First-principles data

| Formula | Symmetry | System | Method | Remark | Result | measured |
|---|---|---|---|---|---|---|
| PdNiGeSi | Pm | -3% uniaxial strain along [100] | r²SCAN | - | V/N 13.9 Å3/atom | - |
| NaV2O4 | Fd-3m | - | DFT-LDA | - | calculated bandgap energy 0.00 eV | - |
| Fe4C (iron carbide) | Pm-3m, no. 221 | on the lattice of Fe4N | r²SCAN | doubtful | C11 240.4 GPa; C12 189.9 GPa; C44 -67.53 GPa | - |
| SiO2 (silicon dioxide) | P6422, no. 181 | -2.4% biaxial strain in the (0001) plane | r²SCAN+rVV10 | doubtful | direction-averaged hole mass mh (harmonic mean) 2.181 m_e | - |
| Pt2PdRuGe2Si2 | Pm, no. 6 | - | MACE-MPA-0 (machine-learned potential) | - | bulk modulus K 167 GPa | - |
| HfSnI8 (hafnium tin iodide) | P2, no. 3 | - | PBE+D3(BJ) | - | V/N 40.0 Å3/atom | - |
| ordered InP0.8As0.2 | Imm2, no. 44 | - | GGA-PBE | - | V/N 27.0 Å3/atom | - |
| ZnIn2 intermetallic | I4/mcm, no. 140 | - | AM05 | - | density of states N(E) averaged over approximately EF ± 0.2 eV 0.357 states/eV per atom | - |
| RbF | Pm-3m | - | GW (G0W0@PBE) | - | calculated bandgap energy 9.18 eV | RbF (Fm-3m): band gap 10.3 eV |
| Ga3Al2P5 | Cm | -3% uniaxial strain along [100] | HSE06@PBE | - | calculated smallest valence-to-conduction band gap at the same k-point 2.867 eV | - |
| TaTi3Si3Ge | Pmm2, no. 25 | - | GGA-PBEsol | - | calculated bandgap energy 0.00 eV | - |
| ordered In0.5Al0.5N | P3m1, no. 156 | - | GGA-PBE | - | lowest Γ-point phonon frequency excluding acoustic modes (imaginary reported as negative) 144.2 1/cm | - |